Simulation summary

Compound	Space group	Case	Functional	Remark	Ionization energy [eV]	measured
1T-SnSe2	-	sheet, N = 5 layers	HSE06@PBE	-	6.24	-
Al2O3	-	(0001) film, about 9 Å thick	PBE0@PBE	-	8.40	-
trigonal PbHgTe2 (lead mercury telluride)	P3m1	sheet, layer number N = 1	HSE06@PBE	doubtful	5.57	-
monoclinic LiNbO3 (lithium niobium oxide)	C2/c	(001) surface, 4.9 Å slab	PBEsol	-	6.33	-
tetragonal Na2BrF	P4/mmm	(110) surface, 5.6 Å slab	rSCAN	-	7.33	-
rhombohedral InGa2Al2Sb5 (indium gallium aluminum antimonide)	R3m	(11-20) surface, 8.8 Å slab	LDA	-	4.83	-
Bi5SbTe9	-	neutral Te vacancy (site 5 of 9) in a sheet, 30-atom cell	r2SCAN	-	5.13	-
rutile (TiO2)	-	(110) surface, 13.1 Å slab	TPSS	-	7.41	ionisation energy 8.2 eV ((110) face)
wurtzite HgSe	P63mc	(11-20) surface, 4.3 Å film	HSE06	-	5.95	HgSe (F-43m): ionisation energy 5.8 eV (photoelectric threshold)
monoclinic Al2Ga2SiO8	C2/m	(001) surface, 7.5 Å slab	PBEsol	-	6.67	-
tetragonal Au2WS4 (gold tungsten sulfide)	P-42m	sheet, layer number N = 1	PBE	-	4.95	-
MoW2S5Se	-	neutral sulfur vacancy defect (site 3 of 5) in a sheet, 27-atom supercell	r2SCAN+D3(BJ)	doubtful	5.80	-